Calculated properties

When Mo (Im-3m) is measured, the volume is 15.57 Å³/atom (diffraction). Calculations on Mo in Im-3m with DFT-r2SCAN yield an average volume per atom of 15.7 Å^3/atom.

Calculations on Pb₅Hf₄ZrO₁₅ in Cmm2 (biaxial ε∥ = -1%, (001) plane) with DFT-PBE yield an average volume per atom of 14.6 Å^3/atom.

With rev-vdW-DF2, we obtain for Li₄Mg in C2/m an average volume per atom of 20.5 Å^3/atom.

With DFT-PBE, we obtain for CuBiF₄ in R-3m an average volume per atom of 14.8 Å^3/atom.

With DFT-PBEsol, we obtain for Cs₃LuH₃Br₃ in R3m (under 1 GPa pressure) an average volume per atom of 29.2 Å^3/atom.

With WC, we obtain for CuPt-ordered Ga₂PAs an average volume per atom of 21.8 Å^3/atom.

With DFT-PBE, we obtain for IrCoSi2 in P21 an average volume per atom of 12.3 Å^3/atom.

Calculations on sulvanite-type Cu₃TaSe₄ with r²SCAN+D3(BJ) yield an average volume per atom of 22.0 Å^3/atom.

With MACE-MPA-0 (machine-learned potential), we obtain for ZrVCu6 in Pmm2 an average volume per atom of 13.6 Å^3/atom.

As measured, SiO2 (Cc) has a volume of 14.74 Å³/atom (diffraction). Calculations on SiO₂ in Cc with Tersoff (force field) yield an average volume per atom of 15.8 Å^3/atom.

As measured, Zn3MoN4 (Pmn21) has a volume of 12.33 Å³/atom (295 K, diffraction). With DFT-r2SCAN, we obtain for wurtzite-derived Zn₃MoN₄ an average volume per atom of 12.1 Å^3/atom.

With PBE+D3(BJ), we obtain for PtReS₃Se in P3m1 an average volume per atom of 18.1 Å^3/atom.

Calculations on Sn₅Ge₇Si₄ in P3m1 with PET-OMAD-S (machine-learned potential) yield an average volume per atom of 25.4 Å^3/atom.

Calculations on CuPt-ordered GaInSb₂ with PET-OMAD-S (machine-learned potential) yield an average volume per atom of 31.6 Å^3/atom.

Calculations on Ti₃Mo₃Co₇ in R3m (biaxial ε∥ = +0.75%, (11-20) plane) with DFT-r2SCAN yield an average volume per atom of 12.6 Å^3/atom.

Calculations on TiPdZn2 in Fm-3m (+2.4% uniaxial strain along [110]) with AM05 yield an average volume per atom of 13.9 Å^3/atom.